Computed values

compound; symmetry; case; lab value; method; calculated smallest direct gap [eV]
ZnGa2GeN4; I-42m; +4.5% biaxial strain in the (001) plane, other dimensions held; unstrained ZnGa2GeN4 (alloy, P63mc): band gap = 3.02 eV; GGA-PBEsol; 1.037
RaGaO6I; P312, trigonal; -; -; HSEsol; 4.258